Computed values

L12 Pd3Pt was studied in r²SCAN, where its mean atomic volume equals 15.0 Å^3/atom. MnCrGa2 (space group #225) was studied in PBE, where its mean atomic volume equals 13.5 Å^3/atom. Within CHGNet 0.3.0 (machine-learned potential), aluminum arsenide (biaxial ε_∥ = +1.6%, (110) plane) is found to have a mean atomic volume of 23.7 Å^3/atom. Experiment gives unstrained AlAs (F-43m) a volume of 22.67 Å³/atom (diffraction). Within PBE, B20 cobalt monosilicide (space group #198) (biaxial ε_∥ = -1.5%, (001) plane) is found to have a mean atomic volume of 10.7 Å^3/atom. fluorite-type CoSi2 (space group Fm-3m) was studied in GFN1-xTB (tight binding), where its mean atomic volume equals 13.7 Å^3/atom. In the lab, CoSi2 (Fm-3m) shows a volume of 12.87 Å³/atom (diffraction). Cr2PBr2I (space group #25) (AFM stacking of FM (010) layers) was studied in LDA, where its mean atomic volume equals 22.5 Å^3/atom. Within PET-OMat-S (machine-learned potential), Fe2Pt3Ni3 (space group #99) (biaxial ε_∥ = -1%, (001) plane) is found to have a mean atomic volume of 12.9 Å^3/atom. ordered W0.5Mo0.5 (space group #11) was studied in EAM (force field), where its mean atomic volume equals 15.8 Å^3/atom. Within PBEsol, ordered Al0.75In0.25N (space group #221) is found to have a mean atomic volume of 9.6 Å^3/atom. Within LAK, ordered Hf0.5Zr0.5C (space group #123) is found to have a mean atomic volume of 13.0 Å^3/atom. Within rigid-ion Morse (force field), Ba2SrTi3O9 (space group #156) (uniaxial [1-100] strain of -2%) (remark: doubtful) is found to have a mean atomic volume of 12.5 Å^3/atom. CoNi3Cu8 (space group Pm-3m) was studied in SevenNet-0 (machine-learned potential), where its mean atomic volume equals 14.2 Å^3/atom.